Calculated properties

At the GW (G0W0 from PBE) level, ZrSiS<sub>4</sub> (space group #141) (under 1 GPa) shows a calculated smallest direct gap of 2.770 eV.
At the r2SCAN+D3(BJ)-ATM level, C2H8FN4O4P (space group Cc) shows a calculated smallest direct gap of 5.590 eV.
According to HSE06+D3(BJ), Br (space group #14) has a calculated smallest direct gap of 2.314 eV.
According to HSE06+D3, C<sub>14</sub>H<sub>8</sub>O<sub>2</sub> (space group #14) (under 1.5 GPa) has a calculated smallest direct gap of 3.377 eV.
At the DFT-HSE06 level, LiAlSe2 (space group I-42d) (-2.4% uniaxial strain along [100]) shows a calculated smallest direct gap of 4.030 eV, a hole mass (harmonic mean over directions) of 0.597 m_e, an energy relative to the unstrained cell of 1.532 meV/atom and a uniaxial stress, positive in tension of -0.850 GPa. When unstrained LiAlSe2 (Pna21) is measured, the band gap is 3.6 eV (powder, optical band gap).
According to DFT-HSE06, SrZrO3 (space group Pnma) (+1% biaxial strain in the (100) plane) has a calculated smallest direct gap of 5.281 eV, an energy relative to the unstrained cell of 2.589 meV/atom and a mean in-plane stress, positive in tension of 2.963 GPa.
According to DFT-HSE06, Na<sub>2</sub>SeS (space group #186) ((10-10) in-plane biaxial strain of -1.6%) has a calculated smallest direct gap of 1.887 eV, an energy relative to the unstrained cell of 2.441 meV/atom and a mean in-plane stress, positive in tension of -0.789 GPa.
According to DFT-PBEsol, PbCd<sub>2</sub>SSe<sub>2</sub> (space group #156) (remark: doubtful: the gap is so narrow that the bands may be crossed or inverted) has a calculated smallest direct gap of 0.822 eV.
According to DFT-HSE06, BePb<sub>5</sub>S<sub>4</sub>Te<sub>2</sub> (space group #156) has a calculated smallest direct gap of 1.608 eV.
According to DFT-HSE06, rock-salt YN (space group #225) ((110) in-plane biaxial strain of -1.6%) has a calculated smallest direct gap of 1.407 eV, an energy relative to the unstrained cell of 9.603 meV/atom and a mean in-plane stress, positive in tension of -6.627 GPa. Measurements on unstrained YN (Fm-3m) find a smallest direct gap of 1.45 eV (powder, optical absorption edge).
At the DD-r2SCANH level, Sc2PSbO8 (space group Cmmm) shows a calculated smallest direct gap of 3.712 eV.
According to DFT-HSE06, La<sub>7</sub>YO<sub>12</sub> (space group #6) ((001) in-plane biaxial strain of +0.8%) has a calculated smallest direct gap of 4.168 eV, an energy relative to the unstrained cell of 1.103 meV/atom and a mean in-plane stress, positive in tension of 1.592 GPa.
According to HSE06+D3(BJ), TiPt2S5Se (space group Cm) (+0.75% uniaxial strain along [100]) has a calculated smallest direct gap of 1.406 eV.
According to DFT-PBEsol, PbZrF<sub>6</sub> (space group #67) has a calculated smallest direct gap of 5.029 eV.
At the HSE06+D3(BJ) level, C<sub>6</sub>N<sub>6</sub>Se<sub>3</sub> (space group #11) shows a calculated smallest direct gap of 1.152 eV.
At the HSE06+D3 level, PSeF3 (space group Pmn21) (at 8 GPa) shows a calculated smallest direct gap of 4.927 eV and a hole mass (harmonic mean over directions) of 0.994 m_e.
At the MN12-SX level, Hg<sub>3</sub>PbTe<sub>4</sub> (space group #215) shows a calculated smallest direct gap of 1.029 eV.
At the DFT-HSE06 level, AlInCr2O8 (space group P-3m1) (on the lattice of ScInCr2O8) shows a calculated smallest direct gap of 2.750 eV.
According to PBEsol0, C<sub>4</sub>Cl<sub>3</sub>CoO<sub>4</sub>Si (space group #146) (under 4.5 GPa) has a calculated smallest direct gap of 6.009 eV.
At the HSEsol level, C<sub>28</sub>Cl<sub>14</sub>O<sub>6</sub> (space group #14) shows a calculated smallest direct gap of 1.356 eV.
At the DFT (LDA) level, C<sub>12</sub>H<sub>10</sub>Cl<sub>2</sub>CdN<sub>2</sub>O<sub>4</sub> (space group #2) shows a calculated smallest direct gap of 2.269 eV.
At the AM05 level, Ag<sub>3</sub>VO<sub>4</sub> (space group #215) (lattice fixed to that of Ag<sub>3</sub>PO<sub>4</sub>) shows a calculated smallest direct gap of 1.134 eV.
According to GW (G0W0 from r2SCAN), InGa<sub>7</sub>Te<sub>3</sub>Se<sub>5</sub> (space group #156) ((0001) in-plane biaxial strain of +3%) has a calculated smallest direct gap of 0.779 eV.
According to HLE17, In3GaP2As2 (space group Cmm2) has a calculated smallest direct gap of 0.440 eV.